Computed values

[PBE] NiCuAl2 (P4/mmm): density of states within about 0.4 eV of the Fermi level = 0.236 states/eV per atom
[r2SCAN] FeSi-type AlPt, neutral Al-on-Pt antisite, 32-site supercell: mean outward shift of the defect site's first shell of neighbours = 0.124 Å, largest shift of a host atom = 0.144 Å
[r2SCAN] Ir₃V (I4/mmm), neutral Ir-on-vanadium antisite, 32-atom simulation cell, Ir-rich chemical potentials: formation energy = 0.00 eV
[PET-OMat-S (machine-learned potential)] TaVCa₂O₆ (P4/mmm): bulk modulus = 164 GPa
[LDA] ordered Hf₀.₇₅Ti₀.₂₅N (Pmm2), neutral Hf vacancy defect (site 1 of 3), 32-site supercell: density of states within about 0.4 eV of the Fermi level = 0.296 states/eV per atom
[PET-OMat-S (machine-learned potential)] VScSi₄ (F222): lowest optical phonon at the zone centre (negative if imaginary) = 151.8 cm⁻¹
[HSE06] galena (PbS), (001) slab, 15.0 Å thin film: electron affinity = 3.39 eV [lab value: PbS (Fm-3m): electron affinity = 4.6 eV (300 K)]
[PBE] Pt₃Sc, (111)-oriented slab, ~9 Å thick, outermost Sc replaced by Zn: work function = 4.98 eV
[PBE+D3(BJ)] CdCl2-type NiCl₂, 2D sheet, 2-layer: calculated band gap = 1.11 eV [lab value: bulk NiCl2 (R-3m): band gap = 4.7 eV]
[PBE+D3(BJ)] BiSbTe₃ (P2/m): mean spacing of the layers = 10.17 Å
[PBEsol] Cd₃TeO₆ (P2₁/c), N substitutional on O (site 2 of 3), with 8.33% nitrogen: calculated widest gap near the Fermi level = 0.443 eV, calculated gap between filled and empty levels = 0.298 eV
[LDA] In₆PAs₃Sb₂ (P3m1), neutral As vacancy defect (site 1 of 3), 36-site supercell: density of states within about 0.4 eV of the Fermi level = 0.466 states/eV per atom
[PBEsol] AlZrN₂ (P-3m1), C substitutional on N, with 12.5% carbon: density of states within about 0.4 eV of the Fermi level = 0.234 states/eV per atom
[PBEsol] NbTaAgLiTe₆ (Cm): density = 7.778 g/cm³, mean distance to the nearest neighbour = 2.778 Å, lattice constant a = 15.29 Å, lattice constant b = 3.646 Å, lattice constant c = 8.843 Å, β of the conventional cell = 90.80 °
[PBE] TlYbSSe(11-20) slab (R3m), 6.3 Å thin film: surface energy = 0.39 J/m²
[LDA] ZrS₂ (P-3m1), 2D sheet, 2-layer: ionization potential = 6.46 eV [lab value: ZrS2 (P-3m1): ionisation energy = 6.9 eV (single crystal, (001) face, photoemission threshold)]